Calculated properties

ordered Ba<sub>0.5</sub>Sr<sub>0.5</sub>GaSn (P4mm, no. 99) / SevenNet-0 (machine-learned potential) / polycrystalline shear modulus in the Voigt-Reuss-Hill approximation 4.71 GPa / Young's modulus (Voigt–Reuss–Hill average) 13.49 GPa / stiffness matrix element C11 35.57 GPa / stiffness matrix element C12 31.14 GPa / stiffness matrix element C13 27.74 GPa / stiffness matrix element C33 55.64 GPa
ZnTaHf (Fmmm, no. 69) / MACE-MPA-0 (machine-learned potential) / polycrystalline shear modulus in the Voigt-Reuss-Hill approximation 34.42 GPa / Young's modulus (Voigt–Reuss–Hill average) 95.14 GPa / Hill-averaged Poisson ratio 0.382 / polycrystalline longitudinal sound velocity 3.689 km/s / polycrystalline transverse sound velocity 1.613 km/s / Debye temperature from elastic constants 207.8 K
ordered CuGe<sub>0.5</sub>Si<sub>0.5</sub>As<sub>2</sub> (I-42m, no. 121) / GGA-PBEsol / enthalpy of formation 0.0 eV/atom
In<sub>3</sub>SeS (P2/m, no. 10) / HISS / theoretical bandgap 0.0 eV
ordered MgTe<sub>0.2</sub>Se<sub>0.8</sub> (Immm, no. 71) / MACE-MPA-0 (machine-learned potential) / enthalpy of formation -1.1 eV/atom
ordered BaPdSi<sub>0.5</sub>Ge<sub>2.5</sub> (Amm2, no. 38), shear strain of +3.6% between the [010] and [100] directions / HISS / N(E) within ~0.2 eV of E<sub>F</sub> 0.291 states/eV per atom / shear stress 0.848 GPa
Al<sub>4</sub>Ag<sub>2</sub>MoNb (P-4m2, no. 115) / PET-OMat-S (machine-learned potential) / bulk modulus B<sub>0</sub> 125 GPa
LiRbSO<sub>4</sub> (F-43m, no. 216) / r²SCAN / enthalpy of formation -2.1 eV/atom
ordered Hg<sub>0.25</sub>Cd<sub>0.75</sub>S<sub>0.5</sub>Se<sub>0.5</sub> (R3m, no. 160) / GGA-PBEsol / N(E) within ~0.2 eV of E<sub>F</sub> 0.344 states/eV per atom
ordered BaSn<sub>0.5</sub>Ge<sub>0.5</sub>O<sub>3</sub> (P2<sub>1</sub>, no. 4) / HSE (remark: doubtful: it includes the strain energy of another functional's geometry) / enthalpy of formation -2.2 eV/atom
w-BAs, 4 GPa / r2SCAN-L / cell volume per atom 13 A^3/atom [expt.: BAs (F-43m) at ambient pressure: volume 13.63 Å³/atom (diffraction)]
ZnCo<sub>4</sub>Sc (F-43m, no. 216), under uniaxial strain of +4.5% in the [111] direction / HSE / theoretical bandgap 0.0 eV
D022 Ni<sub>3</sub>V, +0.75% (001) biaxial strain / r2SCAN+rVV10 / cell volume per atom 11 A^3/atom [expt.: unstrained Ni3V (I4/mmm): volume 11.14 Å³/atom (diffraction)]
ordered Sc<sub>0.5</sub>Ga<sub>0.5</sub>N (Cm, no. 8) / HSE / cell volume per atom 12 A^3/atom
L10 FeNi (P4/mmm, no. 123), under uniaxial strain of +3% in the [100] direction / EAM (force field) (remark: without LO-TO splitting) / top zone-centre optical mode 523 cm-1
InTlNa<sub>2</sub>I<sub>4</sub> (P2/m, no. 10) / r2SCAN+rVV10 (remark: doubtful) / electron band mass 0.49 m0